With HSE06 hybrid DFT, we obtain for Ru substituting for Zr in rock-salt ZrN (space group Fm-3m) (3.7% Ru) a DOS near E_F (about ±0.4 eV) of 0.262 states/eV per atom.
With HSE06 hybrid DFT, we obtain for P_N (next to 1 Si) in HfGe4SiN8 (space group #160) (1 out of 32) (remark: doubtful: it includes the strain energy of another functional's geometry) a substitution energy of 3.53 eV.
With HSE06 hybrid DFT, we obtain for V6AlFeN2 (space group #38) a theoretical bandgap energy of 0.00 eV.
With DFT (PBEsol), we obtain for a slab model of the (10-11) surface of Cr2Pd2C (thickness ≈ 7 Å, indices referred to the ordered cell, Fe substituted for the outermost Cr) a net magnetic moment μ of 0.37 μ_B/atom.
Calculations on Sn_In in Nb2InC MAX phase (1 out of 8) with DFT (PBEsol) yield a DOS near E_F (about ±0.4 eV) of 0.449 states/eV per atom.
With optB86b-vdW, we obtain for Ge_Se (next to 2 Ti and 1 Zr) in ordered Zr0.5Ti0.5Se2 (space group #10) (1 out of 16) a DOS near E_F (about ±0.4 eV) of 0.400 states/eV per atom.
Calculations on Ba2HgO2Br2 (010) (space group #12) (t_film = 6.4 Å) with r2SCAN+D4 yield an ionization potential of 5.12 eV.
Calculations on CsHSe (11-20) (space group #160) (t_film = 14.0 Å) with HSE06 hybrid DFT yield an ionization potential of 5.05 eV.
Calculations on Ge substituting for Bi in BiInO3 (space group R3c) (1 in 8) with DFT (PBEsol) yield a theoretical largest gap near E_F of 1.745 eV and a theoretical energy gap between occupied and unoccupied states of 0.479 eV.
Calculations on Zn4SbP3I4 (space group #8) with PBEsol+D3 yield an alloy formation enthalpy from the Cmcm parent compounds ZnSbI and ZnPI of 1.179 meV atom⁻¹.
With HSE06 hybrid DFT, we obtain for Hf3ZrMn2GaSb2 (space group #38) (remark: not the ground state) a volume of 21.4 Å³ per atom.
With r2SCAN+D3(BJ)-ATM, we obtain for H_i (q = 0) in SrSnP2O8 (space group #147) (36-atom cell, chemical potentials of the pure elements) a defect formation enthalpy ΔH_f of 1.55 eV.
Calculations on TlNO2 (10-10) (space group #152) (t_film = 6.4 Å) with HSE12s yield an ionization potential of 6.15 eV.
With DFT-LDA, we obtain for MnCuGa (space group #194) a DOS near E_F (about ±0.4 eV) of 0.663 states/eV per atom, a spin polarisation in the vicinity of the Fermi level of -32.06 % and a largest on-site spin moment of 2.590 μB.
With r2SCAN meta-GGA, we obtain for ordered Hf0.5Ti0.5NiSi0.75Ge0.25 (space group #8) (remark: doubtful) an electron band mass of 0.79 m0.
Calculations on V_Sc (q = 0) in BaSc2HfO6 (space group #26) (cell size N_atoms = 40) with r2SCAN meta-GGA yield an average nearest-neighbor outward relaxation at the defect site of 0.127 Å and a largest displacement magnitude among host-lattice atoms of 0.335 Å.
With r2SCAN+SOC, we obtain for ZrPtGe (space group P63mc) a ΔH_f of -1.03 eV atom⁻¹.
Calculations on H_i (q = 0) in Tl2HgSiTe4 (space group #121) (cell size N_atoms = 32) with r2SCAN+rVV10 yield a net μ_spin per cell of 1 μB and a largest on-site spin moment of 0.157 μB.
With HSE06 hybrid DFT, we obtain for GeSi2 (110) (space group #141) (5.5 Å film with H-terminated surfaces) (remark: doubtful: the cells may differ in a second way, such as a distortion that only some of them made, so their differences needn't come from the stated change) a theoretical minimum vertical band gap of 2.640 eV.
With HSE06 hybrid DFT, we obtain for the (010) surface of V3Mo (space group Cmcm) (8.4 Å film) a WF of 4.73 eV.
In the lab, Te (P3121) shows a band gap of 0.33 eV. With HSE06 hybrid DFT, we obtain for Te (space group #152) a theoretical largest gap near E_F of 0.837 eV and a theoretical energy gap between occupied and unoccupied states of 0.837 eV.
Calculations on V_Ti (q = 0) (site 3 of 3) in Ti2S3 (space group #163) (Ti-rich environment, 40 atoms per supercell) with r2SCAN+D3(BJ) yield a defect formation enthalpy ΔH_f of 3.84 eV.
With r2SCAN-L, we obtain for CrRh2 (space group Cmcm) (remark: doubtful: it includes the strain energy of another functional's geometry) a ΔH_f of -0.04 eV atom⁻¹.
With MS0, we obtain for In3GaScAlP6 (space group #5) an electron band mass of 0.44 m0.